white tin (Sn) by DFT-HSE06 -> average volume per atom 27.3 Å3/atom [measured: volume = 27.06 Å³/atom (298 K, diffraction)]
CrHfCN (I-4m2), superlattice with a 1 + 1 repeat by SevenNet-l3i5 (machine-learned potential) -> average volume per atom 10.6 Å3/atom
Zr₂PdAuGa₂ (P-3m1), superlattice with a 2 + 2 repeat by DFT (LDA) -> average volume per atom 16.8 Å3/atom
2H-GaAs by HSE03 -> average volume per atom 23.0 Å3/atom [measured: GaAs (F-43m): volume = 22.59 Å³/atom (diffraction)]
YLuAg₂Te₄ (P-3m1), superlattice with a 1 + 1 repeat by DFT-PBEsol -> average volume per atom 26.9 Å3/atom
NbAg (Cmme) by MACE-MPA-0 (machine-learned potential) -> average volume per atom 18.0 Å3/atom
ordered Hg₀.₅Cd₀.₅S₀.₅Te₀.₂₅Se₀.₂₅ (R3m), superlattice with a 1 + 1 repeat by DFT-PBEsol -> average volume per atom 28.2 Å3/atom
Ti₆AgAu (F4₁32), superlattice with a 2 + 2 repeat by DFT-PBEsol -> average volume per atom 16.1 Å3/atom
VZnCd2 (P4/mmm) by DFT-PBEsol -> average volume per atom 16.5 Å3/atom
Ca₂PtRhSi₂ (P2₁/m), superlattice with a 2 + 2 repeat by SG4 -> average volume per atom 19.3 Å3/atom
BaCaO4 (Cmmm), 1 + 1 superlattice by DFT-HSE06 -> average volume per atom 14.6 Å3/atom
ordered TiPdSi₀.₅Ge₀.₅ (Pmc2₁), superlattice with a 4 + 4 repeat by PET-OMat-S (machine-learned potential) -> average volume per atom 15.4 Å3/atom